First-principles data

When SnVTi<sub>2</sub> (space group P4<sub>2</sub>/mmc) is calculated with r2SCAN meta-GGA, the cell volume per atom is 17 Å^3/atom.
We ran TM on BiInAgCo (space group Pmn2<sub>1</sub>) (-2.25% uniaxial strain along [100], other dimensions held) and found that its average DOS within approximately ±0.2 eV of the Fermi level is 0.576 states/eV per atom.
Measurements on C14H10Br2 (P21/c) at ambient pressure find a volume of 11.83 Å³/atom (293 K, diffraction). When C<sub>14</sub>H<sub>10</sub>Br<sub>2</sub> (space group P2<sub>1</sub>/c) (at 0.5 GPa) is calculated with r2SCAN+D3(BJ), the cell volume per atom is 11 Å^3/atom.
When PbCd3SeTe3 (space group Pmm2) (+0.5% biaxial strain in the (001) plane) is calculated with DFT (PBEsol), the cell volume per atom is 35 Å^3/atom.
We ran rev-vdW-DF2 on AlSH (space group P1) (remark: doubtful) and found that its lattice constant c is 10.43 Å.
We ran SG4 on GaInZn<sub>8</sub>Ti<sub>10</sub> (space group I4/mmm) and found that its calculated band gap is 0.0 eV.
We ran DFT (PBEsol) on Cu<sub>4</sub>Lu<sub>3</sub>YC<sub>4</sub> (space group Cmmm) and found that its VRH shear modulus G is 59.54 GPa, its Young's modulus (Voigt–Reuss–Hill average) is 155.2 GPa, its frequency of the highest optical mode at Γ in the computed cell is 862.1 cm^-1, its energy relative to the I-42m ordering is 1.677 meV per atom, its Poisson's ratio from the Hill-averaged bulk and shear moduli is 0.304 and its v<sub>L</sub> (polycrystal) is 4.946 km/s.
We ran EAM (force field) on NiPd2Fe (space group P4/mmm) (+1% biaxial strain in the (001) plane) and found that its cell volume per atom is 13 Å^3/atom.
When Al<sub>6</sub>P<sub>4</sub>SbAs (space group C222) is calculated with PET-OMAD-S (machine-learned potential) (remark: without LO-TO splitting), the highest-frequency Γ mode without LO–TO splitting is 418 cm^-1.
We ran vdW-DF-cx on Au<sub>3</sub>Pd<sub>2</sub>La<sub>2</sub> (space group C2/m) (-1.5% biaxial strain in the (010) plane) and found that its average DOS within approximately ±0.2 eV of the Fermi level is 0.447 states/eV per atom.
We ran r2SCAN meta-GGA on Hg<sub>6</sub>Pd (space group R-3m) and found that its calculated density is 10.76 g cm⁻³, its mean nearest-neighbor separation is 2.814 Å, its length of lattice vector a is 4.515 Å, its lattice constant c is 34.35 Å and its average distance from the Hg site to its first coordination shell is 3.590 Å.
We ran HSE06 hybrid DFT on Mo<sub>2</sub>HfSe<sub>2</sub>Te<sub>4</sub> (space group P3m1) and found that its calculated band gap is 0.0 eV.
We ran DFT (PBEsol) on ErCsO<sub>2</sub> (space group R-3m) and found that its calculated density is 7.773 g cm⁻³, its mean nearest-neighbor separation is 2.480 Å, its length of lattice vector a is 3.487 Å, its lattice constant c is 20.22 Å and its mean distance between the oxygen site and the 3 closest atoms is 2.297 Å.
We ran DFT (PBEsol) on GaIn<sub>6</sub>N<sub>7</sub> (space group R3) and found that its cell volume per atom is 15 Å^3/atom.
We ran rVV10 on C6H14N2O10 (space group P-1) and found that its formation energy is -0.6 eV/atom.
When GaCu<sub>2</sub>CoSc<sub>4</sub> (space group R-3m) (-1.2% biaxial strain in the (10-10) plane) is calculated with HSE06 hybrid DFT, the cell volume per atom is 17 Å^3/atom.
We ran HSE06 hybrid DFT on Sn<sub>6</sub>AgPd (space group R-3) and found that its average DOS within approximately ±0.2 eV of the Fermi level is 0.326 states/eV per atom.
We ran HSE06 hybrid DFT on CsInBiH (space group P3m1) (+2% biaxial strain in the (0001) plane) and found that its 50th-percentile optical transition energy is 3.098 eV, its E<sub>strain</sub> is 4.335 meV per atom and its direction-averaged in-plane stress σ<sub>ip</sub> (positive for tension) is 1.079 GPa.
We ran B1WC on HgAg<sub>4</sub>Ge<sub>2</sub>Te<sub>7</sub> (space group Cc) and found that its calculated minimum direct band gap is 0.626 eV.
We ran DFT (PBEsol) on BiPbIn<sub>3</sub> (space group P2<sub>1</sub>/m) and found that its lowest optical-branch frequency at the BZ center (negative for an imaginary mode) is 17.78 cm^-1.
We ran HSE06+D3 on selenium trioxide (space group Cmcm) and found that its calculated band gap is 4.3 eV.
When BiRuPb<sub>2</sub>O<sub>6</sub> (space group Fm-3m) is calculated with HSE03, the magnetic moment per atom is 0.3 μB/atom.
When Sn<sub>5</sub>Te<sub>6</sub> (space group R-3m) is calculated with SCAN+rVV10 (remark: doubtful: it includes the strain energy of another functional's geometry), the formation energy is -0.2 eV/atom.
We ran OFR2 on Cu<sub>2</sub>MnMgN (space group P4/mmm) (remark: not the ground state) and found that its magnetic moment per atom is 0.5 μB/atom.